Within PET-OMAD-S (machine-learned potential), GeSiCSn [R3m, #160] is found to have a volume of 18.3 Å³ per atom.
Within SevenNet-0 (machine-learned potential), CaWO<sub>4</sub> (calcium tungstate) [I4<sub>1</sub>/amd, #141] is found to have a volume of 15.8 Å³ per atom. When CaWO4 (I41/a) is measured, the volume is 13.02 Å³/atom (298 K, diffraction).
Within PBE, Mo (molybdenum) is found to have a volume of 15.8 Å³ per atom. Experimentally, Mo (Im-3m) has a volume of 15.57 Å³/atom (diffraction).
ordered Hf<sub>0.125</sub>Zr<sub>0.875</sub>C [C2/m, #12] was studied in PBE, where its volume equals 13.0 Å³ per atom.